Calculated properties

15R-zinc sulfide in R3m, at 12 GPa; PET-OMat-S+D3(BJ) (machine-learned potential); cell volume per atom 17.3 Å³ per atom; vs expt.: ZnS (15-layer polytype, R3m) at ambient pressure: volume = 19.85 Å³/atom (diffraction)
GaInP₂ in Pmn2₁, -2% uniaxial strain along [100]; DFT-PBEsol; cell volume per atom 22.4 Å³ per atom